Compound, Symmetry, System, Theory, Remark, Result, lab value
La5SbBi4, I4/m, -, hybrid DFT (HSE06), doubtful: it includes the strain energy of another functional's geometry, heat of formation -1.4 eV per atom, -
Na2ThF6, Immm, -, DFT (r2SCAN), -, Debye temperature derived from elastic moduli 291.8 K, -
NaCl-type InTe, -, -, MACE-MPA-0 (machine-learned potential), -, average volume per atom 31 A^3/atom, volume 29.22 Å³/atom (diffraction)
HgTe, P3221, -3.6% uniaxial strain along [0001], DFT (PBEsol), -, optical absorption threshold at 10 per micron 1.456 eV; spectral reflectance at 589 nm 57.01 %; n(589 nm) 4.351; k at 589 nm 3.442; n(193 nm) 1.171; k at 193 nm 1.776, unstrained HgTe (F-43m): refractive index 3.7
Ta7W, C2/m, -, EAM (force field), -, average volume per atom 18 A^3/atom, -
RhCu3Al3, R3m, -, HISS, -, average volume per atom 14 A^3/atom, -
PdAg2Se, Cmcm, -2.25% biaxial strain in the (001) plane, MN15-L, -, density of states N(E) averaged over approximately E_F ± 0.2 eV 0.106 states/eV per atom, -
LaNi4Ag, F-43m, -, PBEsol+SOC, -, density of states N(E) averaged over approximately E_F ± 0.2 eV 1.100 states/eV per atom, -